{"formula": "KMnF3", "sg": "I4/mcm", "case": "-3% uniaxial strain along [001]", "xc": "r2SCAN", "remark": "not the ground state", "maximum site-projected spin moment [Bohr magnetons]": 4.195, "expt.": "unstrained KMnF3 (Pnma): ordered moment = 4.8 μB (for Mn, 10 K, neutron powder diffraction)"}
{"formula": "Rb3NiO2", "sg": "P42/mnm", "case": "uniaxially strained by +0.75% along [110]", "xc": "HSE06", "maximum site-projected spin moment [Bohr magnetons]": 0.945}
{"formula": "Gd3RuO7", "sg": "Cmcm", "case": "-1.5% (010) biaxial strain", "xc": "PBEsol", "maximum site-projected spin moment [Bohr magnetons]": 6.796, "strain energy [meV atom⁻¹]": 6.628, "half-trace of the in-plane stress tensor (compression negative) [GPa]": -5.326}
{"formula": "VTe", "sg": "Cmcm", "xc": "r2SCAN", "maximum site-projected spin moment [Bohr magnetons]": 2.287}